Compound & Symmetry & Case & Theory & Remark & Result & experiment \\
\hline
ScAlO3 & R32 & Ge substituting for Al, 1 in 8 & DFT-PBEsol & - & net spin moment of the cell 0.987 μB; largest spin moment on one atom 0.196 μB & - \\
ilmenite-type MgSnO3 & R-3 & Ga substituting for Mg, 1 in 8 & DFT (LDA) & doubtful: it includes the strain energy of another functional's geometry & substitution energy 3.1 eV & - \\
fluorite-type Al$_2$Cu (111) & No. 225 & 9.9 Å film & WC & - & theoretical band gap 0.0 eV & bulk Al2Cu (Al2Cu type, I4/mcm): band gap 0 eV (a metal, no gap) \\
HfZrO4 & Pmmn & (100) surface, 7.1 Å film & WC & - & theoretical band gap 3.5 eV & - \\
HfMoS$_4$ & No. 6 & atomically thin sheet, 1 layer & PBE+D3(BJ) & - & density of states within about 0.2 eV of the Fermi level 0.507 states/eV per atom & - \\
InGaSe2 & Cm & sheet, 1 layer & DFT (r2SCAN) & - & electron effective mass 0.17 m_e & - \\
Al$_3$Ru$_2$ (001) & No. 139 & 21.4 Å film & DFT-PBEsol & - & work function 3.3 eV & - \\
Nb$_2$O$_5$ (010) & No. 59 & 19.3 Å film & DFT-PBEsol & - & surface energy 0.7 J/m2 & - \\
Ca$_2$GePd$_2$ (100) & No. 43 & 9.9 Å film & DFT-PBE & - & work function 3.5 eV & - \\
Bi$_4$S$_5$Sb$_2$Te$_4$ & - & atomically thin sheet & HSEsol & - & electron affinity 4.8 eV & - \\
In$_{5}$GaAlN$_{7}$ & Cm & - & DFT-PBE & - & lattice constant a 5.979 Å; lattice constant b 3.452 Å; lattice constant c 19.99 Å & - \\
InN$_5$Sc$_2$Y$_2$ (100) & No. 12 & 19.2 Å film & hybrid DFT (HSE06) & - & ionization potential 3.1 eV & - \\
Cd$_2$Se$_2$TeZn (11$\bar{2}$0) & No. 156 & 6.6 Å film & HSE06@PBE & - & theoretical band gap 2.3 eV & - \\
ordered In$_{0.4}$Ga$_{0.6}$As & No. 160 & neutral indium self-interstitial, 30-atom cell & DFT-PBE & - & largest shift of a host atom 2.494 Å & - \\
ordered Mg$_{0.5}$Zn$_{0.5}$Ge$_2$O$_5$ & No. 38 & neutral oxygen vacancy (site 6 of 6), 48-atom cell & HSE06+D3(BJ)-ATM & - & theoretical widest gap near the Fermi level 3.118 eV; theoretical gap between filled and empty levels 3.118 eV & - \\
zinc-blende CdS & F-43m & - & DFT-PBEsol & - & longitudinal speed of sound in a polycrystal 4.195 km/s; transverse speed of sound in a polycrystal 1.897 km/s; elastic Debye temperature 218.3 K & CdS (P63mc): Debye temperature 216 K (calorimetric, low-temperature limit, T = 0; Mn impurity present); CdS (hexagonal, class 6mm, P63mc): transverse speed of sound 1800 m/s (piezoelectrically stiffened shear mode v4D); CdS (hexagonal, point group 6mm, P63mc): longitudinal speed of sound 4500 m/s, or 4.5 km/s (single crystal, extensional mode) \\
GeN$_8$Si$_4$Zr & No. 6 & - & revPBE & doubtful: it includes the strain energy of another functional's geometry & formation energy -0.7 eV/atom & - \\
CoPt2Ni & Cmmm & - & LDA (VWN) & - & density of states within about 0.4 eV of the Fermi level 1.368 states/eV per atom; spin polarisation near the Fermi level -40.55 %; largest spin moment on one atom 1.841 μB & - \\
orthorhombic MgSiN2 & Pna21 & - & B3LYP & - & theoretical band gap 6.1 eV & band gap 5.6 eV (X-ray emission and absorption) \\
HfO$_4$Sn & No. 141 & - & DFT-PBE & - & lattice constant a 6.828 Å; lattice constant c 6.870 Å; density 7.490 g/cm³; mean distance to the nearest neighbour 1.984 Å; shortest distance between two atoms 1.956 Å & - \\
wurtzite AlP (10$\bar{1}$0) & No. 186 & 13.3 Å film & PBE+D3(BJ) & - & theoretical band gap 1.7 eV & bulk AlP (F-43m): band gap 2.45 eV (300 K, indirect absorption edge) \\
O$_3$SiZn & No. 12 & - & DFT (LDA) & - & electron effective mass 0.33 m_e & - \\
damiaoite (In$_2$Pt) & - & (111) surface plane, 14.9 Å film & DFT-PBE & - & work function 4.1 eV & - \\
Al$_6$LaY & No. 187 & neutral aluminum self-interstitial, 48-atom cell & SCAN & - & density of states within about 0.4 eV of the Fermi level 0.286 states/eV per atom & - \\
Ge3Si3N8 & R-3m & neutral Ge-on-Si antisite (6-fold site), 28-atom cell, from the pure elements & DFT (r2SCAN) & doubtful: it includes the strain energy of another functional's geometry & formation energy 2.6 eV & - \\
β-BFe (001) & No. 62 & 5.9 Å film & MACE-MPA-0 (machine-learned potential) & - & surface energy 2.8 J/m2 & - \\
tetragonal O$_2$Zr (100) & - & 9.0 Å film & DFT-PBE & doubtful: it includes the strain energy of another functional's geometry & surface energy 1.3 J/m2 & O2Zr (tetragonal, P42/nmc): mean surface energy 0.9 J/m² (nanostructure, surface enthalpy, nanocrystalline samples, area from XRD crystallite size, oxide melt solution calorimetry) \\
ordered MoS$_{1.5}$Se$_{0.5}$ & No. 156 & - & optB88-vdW & - & theoretical widest gap near the Fermi level 0.793 eV; theoretical gap between filled and empty levels 0.793 eV & MoS1.5Se0.5 (alloy, P63/mmc): optical gap 1.79 eV (1 layer, photoluminescence) \\
TaTiCN & P4/mmm & Zr substituting for Ti, 1 in 8 & DFT-PBE & doubtful & substitution energy 0.3 eV & - \\
GeMoSi (110) & No. 107 & 11.6 Å film & MACE-MPA-0 (machine-learned potential) & - & surface energy 1.5 J/m2 & - \\
Janus PtSSe & - & atomically thin sheet, 2 layers & DFT-PBE & doubtful & electron affinity 5.4 eV & - \\
In2AlP2As & Imm2 & - & DFT-PBE & - & theoretical smallest direct gap 0.875 eV & - \\